Computed values

B3LYP run on InCdCsTe3 (No. 15), geometry: r2SCAN-rVV10 finished: theoretical energy gap = 2.40 eV; vs experiment: band gap 1.78 eV (direct)
LC-ωPBE run on Sm2Mn3Sb4S12 (C2/m), on the r2SCAN structure (remark: 4f levels left out) finished: theoretical energy gap = 5.95 eV; vs experiment: optical gap 1.5 eV
LDA run on Ce15B8N25 (No. 167) finished: theoretical energy gap = 0.00 eV
HSE06 run on tetragonal AuCsI3 perovskite (No. 139) finished: theoretical energy gap = 1.40 eV; vs experiment: band gap 1.31 eV (mixed-valence double perovskite, direct)
CAM-B3LYP run on NaSb (No. 14), geometry: r2SCAN-rVV10 finished: theoretical energy gap = 3.28 eV; vs experiment: band gap 0.8 eV (monoclinic, approximate)
HSE06 run on Li2SO4·H2O (No. 4) finished: theoretical energy gap = 7.57 eV
B3LYP run on alpha-Cs3Sb2Cl9 (P321) finished: theoretical energy gap = 3.68 eV; vs experiment: optical gap 2.86 eV (single crystal, 295 K, UV-vis absorption edge)
HISS run on alpha-CsCl (Pm-3m), on the r2SCAN+rVV10 structure finished: theoretical energy gap = 7.24 eV; vs experiment: band gap 8.3 eV (CsCl type, mostly low-temperature values)